Computed values

When W₂OsTe₄ (P1̄, triclinic) is calculated with HSE, the energy of formation is -0.19 eV per atom. When Fe₄Pt₂Pd₂Ni (C2/m, monoclinic) is calculated with GGA-PBEsol, the energy of formation is -0.07 eV per atom. When BaRh₂Zn (R3m, rhombohedral) is calculated with GGA-PBEsol, the energy of formation is -0.22 eV per atom. We ran LDA on beta-magnesium molybdate (remark: doubtful: it includes the strain energy of another functional's geometry) and found that its energy of formation is -2.63 eV per atom. Measurements on MgMoO4 (C2/m) find a formation enthalpy of -1400 kJ/mol (298 K, Kubaschewski's thermochemical tables). We ran LDA on Pb₅CdS₆ (C2/m, monoclinic) and found that its energy of formation is -0.69 eV per atom. We ran MACE-MPA-0 (machine-learned potential) on Fe₃Pt₂Pd₂Ni₃ (P4mm, tetragonal) and found that its energy of formation is -0.06 eV per atom. When ordered CuTe₀.₅Se₁.₅ (Cc, monoclinic) is calculated with WC (remark: doubtful: it includes the strain energy of another functional's geometry), the energy of formation is 0.05 eV per atom. We ran HSE on paramontroseite vanadium dioxide (Pnma, orthorhombic) (remark: doubtful: it includes the strain energy of another functional's geometry) and found that its energy of formation is -2.50 eV per atom. In the lab, V2O4 (P21/c) shows a formation enthalpy of -342 kcal/mol (298 K). We ran r²SCAN on LiAgAlGaS₄ (I4̄, tetragonal) and found that its energy of formation is -1.07 eV per atom. We ran GGA-PBEsol on RbKCdO₂ (I4mm, tetragonal) and found that its energy of formation is -1.11 eV per atom. We ran revTPSS on Nb4Ru8LiIn3 (Pm-3m) (remark: doubtful: it includes the strain energy of another functional's geometry) and found that its energy of formation is -0.18 eV per atom. We ran LDA on Cu₂CdSiTe₄ (Aem2, orthorhombic) (remark: doubtful: it includes the strain energy of another functional's geometry) and found that its energy of formation is -0.05 eV per atom. When CoZnSn (Ama2) is calculated with GGA-PBEsol, the energy of formation is -0.07 eV per atom. We ran AM05 on Mo₄Pd₇Pt (C2, monoclinic) (remark: doubtful: it includes the strain energy of another functional's geometry) and found that its energy of formation is -0.17 eV per atom. We ran TM on alpha-PbO2-type germania (Pbcn, orthorhombic) and found that its energy of formation is -1.78 eV per atom. When GeO2 (phase not stated) is measured, the formation enthalpy is -536.8 kJ/mol (298 K). We ran vdW-DF2 on TaRh₂ (Cmcm, orthorhombic) (remark: doubtful: it includes the strain energy of another functional's geometry) and found that its energy of formation is -0.42 eV per atom.